| Crystal | Space group | System | observed | Method | Remark | Result |
|---|---|---|---|---|---|---|
| MgSiN2 | P3m1 | - | MgSiN2 (Pna21): shear modulus = 113 GPa (powder), Young's modulus = 281 GPa (powder) | GGA-PBE | - | modulus of rigidity (Hill average) 82.14 GPa; Hill Young's modulus EH 208.4 GPa; elastic tensor component C11 285.2 GPa; elastic tensor component C12 103.7 GPa; elastic tensor component C13 64.48 GPa |
| rock-salt HfN | Fm-3m | - | shear modulus = 202 GPa (cubic), Young's modulus = 498 GPa (rock salt, orientation average from single-crystal elastic constants), C11 = 679 GPa (295 K, neutron scattering), C12 = 119 GPa (rock salt), C44 = 150 GPa (295 K, neutron scattering), Poisson's ratio = 0.25 (cubic) | PET-OMAD-S (machine-learned potential) | - | modulus of rigidity (Hill average) 159.6 GPa; Hill Young's modulus EH 398.4 GPa; elastic tensor component C11 582.4 GPa; elastic tensor component C12 104.3 GPa; elastic tensor component C44 121.1 GPa; Voigt-Reuss-Hill Poisson ratio ν_VRH 0.248 |
| NiCoB2 | P21/m | - | - | SevenNet-l3i5 (machine-learned potential) | - | modulus of rigidity (Hill average) 87.36 GPa; Hill Young's modulus EH 238.6 GPa; Voigt-Reuss-Hill Poisson ratio ν_VRH 0.366; vL (polycrystal) 7.533 km s⁻¹; shear sound speed (polycrystalline) 3.466 km s⁻¹; ΘD (elastic) 582.5 K |
| Zr2N2O | I4/mmm | - | - | GGA-PBEsol | - | modulus of rigidity (Hill average) 38.63 GPa; Hill Young's modulus EH 107.1 GPa; Voigt-Reuss-Hill Poisson ratio ν_VRH 0.386; vL (polycrystal) 6.976 km s⁻¹; shear sound speed (polycrystalline) 3.002 km s⁻¹ |
| Cd2AsBr | R3m | - | - | SevenNet-l3i5+D3(BJ) (machine-learned potential) | doubtful: the cell is unstable against strain in DFT | modulus of rigidity (Hill average) 6.61 GPa; Hill Young's modulus EH 18.48 GPa; elastic tensor component C11 56.59 GPa; elastic tensor component C12 36.71 GPa; elastic tensor component C13 17.02 GPa; elastic tensor component C33 36.01 GPa |
| Ag5CuSn2 | Pmm2 | - | - | MACE-MPA-0 (machine-learned potential) | - | modulus of rigidity (Hill average) 17.92 GPa; Hill Young's modulus EH 49.44 GPa; Voigt-Reuss-Hill Poisson ratio ν_VRH 0.379; vL (polycrystal) 3.136 km s⁻¹; shear sound speed (polycrystalline) 1.384 km s⁻¹; ΘD (elastic) 175.4 K |
| Ca2Mg4SbBi3 | Cm | - | - | PET-MAD-S 1.6+D3(BJ) (machine-learned potential) | - | modulus of rigidity (Hill average) 24.92 GPa; Hill Young's modulus EH 61.09 GPa |
| Zn3S2Te | P3m1 | - | - | GGA-PBE | - | modulus of rigidity (Hill average) 28.00 GPa; Hill Young's modulus EH 72.16 GPa; elastic tensor component C11 99.43 GPa; elastic tensor component C12 36.17 GPa; elastic tensor component C13 32.10 GPa |
| LaSc2AlN4 | P2/m | on the lattice of YSc2AlN4 | - | GGA-PBE | - | modulus of rigidity (Hill average) 106.4 GPa; Hill Young's modulus EH 277.1 GPa; Voigt-Reuss-Hill Poisson ratio ν_VRH 0.302; vL (polycrystal) 8.243 km s⁻¹; shear sound speed (polycrystalline) 4.393 km s⁻¹; ΘD (elastic) 643.0 K |
| zinc-blende GaAs | F-43m | - | shear modulus = 46.6 GPa, Young's modulus = 116 GPa, C11 = 118.8 GPa (zinc blende), C12 = 53.8 GPa (zinc blende, 300 K), C44 = 59.4 GPa (zincblende, single crystal, pure), Poisson's ratio = 0.24 | GGA-PBE | - | modulus of rigidity (Hill average) 39.74 GPa; Hill Young's modulus EH 98.41 GPa; elastic tensor component C11 100.2 GPa; elastic tensor component C12 43.89 GPa; elastic tensor component C44 50.06 GPa; Voigt-Reuss-Hill Poisson ratio ν_VRH 0.238 |
| ordered In0.5Ga0.5Te | R3m | - | - | PBE+D3(BJ) | - | modulus of rigidity (Hill average) 15.77 GPa; Hill Young's modulus EH 39.13 GPa; elastic tensor component C11 58.75 GPa; elastic tensor component C12 15.37 GPa; elastic tensor component C13 13.33 GPa; elastic tensor component C33 33.45 GPa |
| Al6P5As | R3 | - | - | GFN1-xTB (tight binding) | - | modulus of rigidity (Hill average) 36.14 GPa; Hill Young's modulus EH 92.35 GPa; elastic tensor component C11 121.9 GPa; elastic tensor component C12 49.67 GPa; elastic tensor component C13 35.12 GPa; elastic tensor component C33 140.1 GPa |
| HfSiO4 | P2 | - | HfSiO4 (I41/amd): Young's modulus = 297 GPa (powder, nanoindentation) | SevenNet-l3i5+D3(BJ) (machine-learned potential) | - | modulus of rigidity (Hill average) 13.66 GPa; Hill Young's modulus EH 36.31 GPa; Voigt-Reuss-Hill Poisson ratio ν_VRH 0.329; vL (polycrystal) 3.304 km s⁻¹; shear sound speed (polycrystalline) 1.668 km s⁻¹; ΘD (elastic) 224.5 K |
| ordered W0.25Mo0.75S1.5Se0.5 | P-6m2 | - | - | PET-OMat-S+D3(BJ) (machine-learned potential) | - | modulus of rigidity (Hill average) 37.61 GPa; Hill Young's modulus EH 93.25 GPa; elastic tensor component C11 208.6 GPa; elastic tensor component C12 53.06 GPa; elastic tensor component C13 14.09 GPa; elastic tensor component C33 62.08 GPa |
| Cs2HfBr3I3 | R3m | - | - | SevenNet-l3i5 (machine-learned potential) | - | modulus of rigidity (Hill average) 3.24 GPa; Hill Young's modulus EH 8.50 GPa; elastic tensor component C11 11.55 GPa; elastic tensor component C12 5.14 GPa; elastic tensor component C13 5.03 GPa; elastic tensor component C33 14.06 GPa |
| wurtzite CdS | - | - | shear modulus = 15 GPa, Young's modulus = 42 GPa, C11 = 88.4 GPa (greenockite, single crystal), C12 = 53.3 GPa (wurtzite), C13 = 47.3 GPa, C33 = 93.8 GPa (hexagonal, class 6mm) | optB88-vdW | - | modulus of rigidity (Hill average) 15.60 GPa; Hill Young's modulus EH 42.94 GPa; elastic tensor component C11 79.92 GPa; elastic tensor component C12 50.32 GPa; elastic tensor component C13 42.41 GPa; elastic tensor component C33 89.39 GPa |